First-principles data

crystal  space group  system  theory  remark  result  measured
Sn3GeSi  R3m  -1% biaxial strain in the (0001) plane  GGA-PBE  doubtful  energy relative to the unstrained cell 1.922 meV/atom  -
ordered W0.5Mo0.5Te2  -  two-dimensional crystal, strained -2.4% along both in-plane axes  GLLB-SC  -  theoretical band gap 1.67 eV  -
ordered Ga0.125Al0.875N  No. 65  -  GGA-PBEsol  -  hole mass (harmonic mean over directions) 0.725 m_e  -
ordered Ge0.25Si0.75  No. 156  -  HSEsol  -  theoretical band gap 0.84 eV  -
brucite MgH2O2  No. 164  -  r2SCAN+rVV10  -  theoretical band gap 5.27 eV  -
Fe3CoPd4Ni4  No. 25  -  EAM (force field)  -  lowest optical phonon at the zone centre (negative if imaginary) 79.58 cm⁻¹  -
LiAs  No. 123  -  GGA-PBEsol  -  volume 15.7 Å³/atom  LiAs (P21/c): volume = 18.01 Å³/atom (diffraction)
ordered Sc0.6Al0.4N  No. 166  uniaxial strain ε = -0.75% along [11-20]  GGA-PBE  -  volume 10.3 Å³/atom  -